With r²SCAN, we obtain for RhIrAl2 (space group P4/mmm) a calculated band gap of 0.00 eV.
Calculations on Sc3AlN4 (space group I4/mmm) (+1% biaxial strain in the (001) plane, other dimensions held) with GGA-PBE yield a calculated band gap of 0.36 eV.
Measurements on RhNaO2 (R-3m) find a band gap of 1.8 eV (298 K, UV-vis diffuse reflectance). Calculations on O3-RhNaO2 with DFT-LDA yield a calculated band gap of 1.14 eV.
Calculations on otavite (CdCO3) (space group R-3c) (on the lattice of CaCO3) with GGA-PBE yield a calculated band gap of 2.59 eV.
Calculations on CaCN2 (space group R-3m, no. 166) (under an applied pressure of 6 GPa) with HSE06@PBE yield a calculated band gap of 5.07 eV.
Calculations on hexagonal Li3P with rSCAN yield a calculated band gap of 1.04 eV.
Measurements on unstrained ZnO (zinc blende, F-43m) find a band gap of 3.27 eV. With GW (G₀W₀@PBE), we obtain for ZnO (space group F-43m) (+3% biaxial strain in the (111) plane, other dimensions held) a calculated band gap of 1.57 eV.
Calculations on SnAg2 (space group R-3m, no. 166) with revPBE yield a calculated band gap of 0.00 eV.
With PBE+D3, we obtain for AlGa2InP4 (space group P-4m2, no. 115) a calculated band gap of 1.35 eV.
Experiment gives unstrained SrS (Fm-3m) a band gap of 4.1 eV. With r²SCAN, we obtain for B1 SrS (+1.5% biaxial strain in (001), no Poisson relaxation) a calculated band gap of 2.93 eV.
Calculations on Al4SbAs3 (space group P-43m) with GGA-PBEsol yield a calculated band gap of 0.63 eV.
Measurements on CuGaO2 (phase not stated) find an optical gap of 3.6 eV (direct absorption edge, at F and L points). Calculations on 2H-CuGaO2 (space group P63/mmc) with AM05 yield a calculated band gap of 0.91 eV.